| compound | symmetry | theory | result | experimental value |
|---|---|---|---|---|
| bismuth sulfochloride (BiSCl) | #11 | r²SCAN+D3(BJ) | atomic volume 28.5 Å³ per atom | BiSCl (Pnma): volume = 25.79 Å³/atom (diffraction) |
| Hf4C3N | #123 | r²SCAN | 300 K lattice-scattering resistivity in the basal plane 12.65 uOhm cm; 300 K lattice-scattering resistivity along c 19.00 uOhm cm; electron-phonon coupling strength λ 0.336; conduction-electron mean free path at room temperature 13.67 nm | - |